Crystal & Space group & Method & Width of each of Ce³⁺'s two emission bands at 300 K [meV] \\
\hline
rhombohedral BrClF4La2 & R3m & a calculation of Ce³⁺'s light (PBEsol ΔSCF and a learned potential's force constants) & 318 \\
hexagonal F6LuY & P-6 & a calculation of Ce³⁺'s light (PBEsol ΔSCF and a learned potential's force constants) & 335 \\
monoclinic BeCa2F6 & C2/c & a calculation of Ce³⁺'s light (PBEsol ΔSCF and a learned potential's force constants) & 254 \\
monoclinic AlCa2F7 & C2/m & a calculation of Ce³⁺'s light (PBEsol ΔSCF and a learned potential's force constants) & 305 \\
rhombohedral B2S4Sr & R-3 & a calculation of Ce³⁺'s light (PBEsol ΔSCF and a learned potential's force constants) & 226 \\
triclinic Ca2ClF13P2 & P-1 & a calculation of Ce³⁺'s light (PBEsol ΔSCF and a learned potential's force constants) & 159 \\